vdW-DF-cx run on HoIr in Pm-3m (remark: 4f moments left out) finished: spin moment of Ir = 0.00 μB
r2SCAN run on alpha-Li2IrO3 in C2/m finished: spin moment of Ir = 0.48 μB; vs expt.: ordered moment = 0.4 μB (for Ir, 5.9 K, neutron powder diffraction)